Experimentally, undoped BeTe (zincblende, F-43m) has a band gap of 2.7 eV. At the r2SCAN+rVV10 level, substitutional iron on the beryllium site in zinc-blende beryllium telluride (1 of 16 replaced) (remark: doubtful: the run may have ended in a false, metastable or unconverged electronic or spin state) shows a calculated widest gap near the Fermi level of 1.143 eV and a calculated gap between filled and empty levels of 0.000 eV.
At the MS-PBEl level, RuNi2Cu2Al5 (P4/mmm) shows a density of states within about 0.2 eV of the Fermi level of 0.309 states/eV per atom.
According to r²SCAN, neutral nitrogen at an interstitial site in Y4AsTe3 (Cmmm) (32-atom simulation cell) has a largest shift of a host atom of 0.348 Å.
Measurements on MgGeN2 (Pna21) find a band gap of 4.28 eV (film, optical transmittance). At the GGA-PBEsol level, substitutional arsenic on the magnesium site in orthorhombic magnesium germanium nitride (x_As = 12.5%) (remark: doubtful) shows a calculated widest gap near the Fermi level of 0.700 eV.
According to rev-vdW-DF2, HfMoSn2Se8 (C2/m) has a net magnetic moment of 0.0 μB/atom.
According to optB88-vdW, Zr3NbN4(11-20) surface (R-3m) (4.8 Å thin film) has a density of states within about 0.2 eV of the Fermi level of 0.673 states/eV per atom.
At the GGA-PBEsol level, substitutional bismuth on the selenium site in a sheet of Si2Se (1 of 16 replaced) (remark: doubtful) shows a net spin moment of the cell of 0.500 μB and a largest spin moment on one atom of 0.165 μB.
According to GGA-PBEsol, Nb3MoRu2 (Cmmm) has an elastic Debye temperature of 400.5 K.
According to BEEF-vdW, substitutional germanium on the gallium site in Au3Ag3Ga (P63/m) (1 of 4 replaced) has a density of states within about 0.4 eV of the Fermi level of 0.297 states/eV per atom.
At the HSE level, Sc6IrO12 (R-3) shows an elastic constant C44 of 99.17 GPa, a largest spin moment on one atom of 1.464 μB, a Poisson's ratio (Hill average) of 0.308, a longitudinal speed of sound in a polycrystal of 7.465 km/s, a transverse speed of sound in a polycrystal of 3.928 km/s and an elastic Debye temperature of 583.4 K.
According to GGA-PBEsol, Y6FeSn2 (P-62m) has a volume of 26 Å³/atom.
At the GGA-PBEsol level, substitutional tungsten on the palladium site in kotulskite (palladium monotelluride) (P63/mmc) (1 of 16 replaced) shows a substitution energy of 2.2 eV.